According to rigid-ion Morse (force field), SnGeO4 (space group P21/c) has a V/N of 10 A^3/atom.

According to DFT (PBEsol), FePd (space group R-3m) has a V/N of 13 A^3/atom.

At the DFT (PBE) level, rhombohedral Al3As3InSb (space group R3m) shows a V/N of 27 A^3/atom.

According to PET-OMAD-S+D3(BJ) (machine-learned potential), Ba3NP (space group Pm-3m) has a V/N of 29 A^3/atom.

At the PET-MAD-S 1.6 (machine-learned potential) level, monoclinic MgZn (space group C2/m) shows a V/N of 18 A^3/atom.

According to EAM (force field), FeNi (space group Pm-3m) has a V/N of 11 A^3/atom. When FeNi (P4/mmm) is measured, the volume is 11.49 Å³/atom (diffraction).

At the SevenNet-0 (machine-learned potential) level, trigonal AlGaP2 (space group P3m1) shows a V/N of 21 A^3/atom.

At the MACE-MPA-0 (machine-learned potential) level, orthorhombic CuPtSn2 (space group Pnnm) shows a V/N of 20 A^3/atom.